Zr4InSiN2 [P-6m2] / PBEsol / lowest Γ-point phonon frequency excluding acoustic modes (imaginary reported as negative) 75.80 cm-1 / phonon-induced electrical resistivity parallel to the basal plane at room temperature 26.80 micro-ohm cm / e-ph resistivity at room temperature (I ∥ c) 59.84 micro-ohm cm / EPC constant λ 0.468 / mean free path of electrons at room temperature 5.495 nm
zinc-blende HgTe, -1.2% equibiaxial strain in (001) / PBEsol / lowest Γ-point phonon frequency excluding acoustic modes (imaginary reported as negative) 110.5 cm-1 / mean κ_lat (T = 300 K) 2.176 W/(m K) / lattice contribution to the thermal conductivity normal to the c axis at room temperature 2.140 W/(m K) / lattice thermal conductivity in the c direction at room temperature 2.248 W/(m K) / average lattice thermal conductivity of the isotopically pure crystal at room temperature 2.187 W/(m K); vs measured: unstrained HgTe (F-43m): thermal conductivity 0.02 W/(cm K), or 2 W/(m K), thermal conductivity 2.14 W/(m K) (300 K, less the electrons' part, lattice conductivity quoted from Whitsett and Nelson); unstrained HgTe (sphalerite, F-43m): thermal conductivity 2 W/(m K) (300 K)
PbSe2 [I4/mcm], +1.5% [100] uniaxial strain / PET-OMAD-S (machine-learned potential) / lowest Γ-point phonon frequency excluding acoustic modes (imaginary reported as negative) -54.17 cm-1
Gd3AlC [Pm-3m], -2.4% equibiaxial strain in (001) / SevenNet-0 (machine-learned potential) / lowest Γ-point phonon frequency excluding acoustic modes (imaginary reported as negative) 49.25 cm-1
K2CsNbO4 [I-4] / PBEsol / lowest Γ-point phonon frequency excluding acoustic modes (imaginary reported as negative) 56.53 cm-1 / ε_∞ (isotropic average) 2.725 / static refractive index n(0) averaged over directions 1.651 / birefringence (n_e − n_o) 0.038
Sr2AgCuAs2 [P-6m2] / HSE06 / lowest Γ-point phonon frequency excluding acoustic modes (imaginary reported as negative) 68.73 cm-1
KCuCl2 [R-3m], +2% equibiaxial strain in (0001) / PBEsol / lowest Γ-point phonon frequency excluding acoustic modes (imaginary reported as negative) 82.48 cm-1 / ε_∞ (isotropic average) 2.286 / static refractive index n(0) averaged over directions 1.512 / birefringence (n_e − n_o) 0.143
CaF2-type PtAl2, +1.12% shear, axes [001] and [110] / PBEsol / lowest Γ-point phonon frequency excluding acoustic modes (imaginary reported as negative) 236.1 cm-1
Ca3CoC4 [C2/m], -1% equibiaxial strain in (100) / r2SCAN / lowest Γ-point phonon frequency excluding acoustic modes (imaginary reported as negative) 90.96 cm-1
Mg2RuGa [P63/mmc] / PBEsol / lowest Γ-point phonon frequency excluding acoustic modes (imaginary reported as negative) 83.58 cm-1
Sr2NaLaIr [P4/mmm] / PET-MAD-S 1.6 (machine-learned potential) / lowest Γ-point phonon frequency excluding acoustic modes (imaginary reported as negative) 46.92 cm-1
NbRuNiAl [I-4m2], at 2 GPa / r2SCAN / lowest Γ-point phonon frequency excluding acoustic modes (imaginary reported as negative) 151.5 cm-1